formula; space group; functional; volume [Å³/atom]; experiment
Ba₂Cu₂O₃; C2/m, #12; r2SCANh; 21.1; -
Li5SbO5; C2/c; r2SCAN meta-GGA; 9.7; Li5SbO5 (C2/m): volume = 9.64 Å³/atom (diffraction)
ZrNi₃Ga₂; P6/mmm, #191; r2SCAN meta-GGA; 13.8; -
Ba₁₂Ga₃O₅; Ia-3d, #230; HSE06+D3; 32.2; -